Computed values

cubic Ta<sub>2</sub>WRe (Fm-3m)
functional: r2SCAN
theoretical band gap: 0.0 eV

tetragonal Ba<sub>2</sub>ZrSe<sub>4</sub> (I4/mmm)
functional: HSE06
theoretical band gap: 0.9 eV

orthorhombic calcium difluoride
functional: HSE06
theoretical band gap: 9.8 eV
experiment: CaF2 (Fm-3m): band gap = 11.6 eV (band edge from absorption shoulder above the 11.2 eV exciton peak, VUV optical spectroscopy)

rhombohedral YbSiF<sub>6</sub> (R-3)
functional: r2SCAN
theoretical band gap: 0.5 eV

triclinic Na<sub>7</sub>Al<sub>3</sub>O<sub>8</sub> (P-1)
functional: HSE06
theoretical band gap: 4.6 eV

monoclinic Sc<sub>3</sub>Ti<sub>2</sub>N<sub>5</sub> (C2/m)
functional: r2SCAN
theoretical band gap: 0.0 eV

monoclinic TiPN<sub>3</sub> (Cc)
functional: HSE06
theoretical band gap: 3.5 eV

hexagonal ZrIrSn (P-62m)
functional: r2SCAN
theoretical band gap: 0.0 eV

BaSbO3Br (R-3)
functional: HSE06
theoretical band gap: 4.2 eV

Tl3In2F7 (P312)
functional: optB86b-vdW
theoretical band gap: 2.1 eV

tetragonal Tl<sub>2</sub>Be<sub>5</sub>S<sub>6</sub> (P-4m2)
functional: HSE06
theoretical band gap: 2.6 eV

tetragonal SrBiO<sub>2</sub>Cl (I4mm)
functional: HSE06
theoretical band gap: 3.1 eV
experiment: SrBiO2Cl (Cmcm): band gap = 3.5 eV (powder)

tetragonal RaHI (P4/nmm)
functional: HSE06
theoretical band gap: 3.8 eV

rhombohedral CsBrF<sub>2</sub> (R-3m)
functional: G0W0 with spin-orbit coupling
theoretical band gap: 6.9 eV

tetragonal Sr<sub>3</sub>LaSbTe<sub>3</sub> (P4/mmm), start: r²SCAN
functional: GW (G0W0@r²SCAN)
theoretical band gap: 0.6 eV

Sr9MgSi10P20 (I-4)
functional: r²SCAN+rVV10
theoretical band gap: 1.4 eV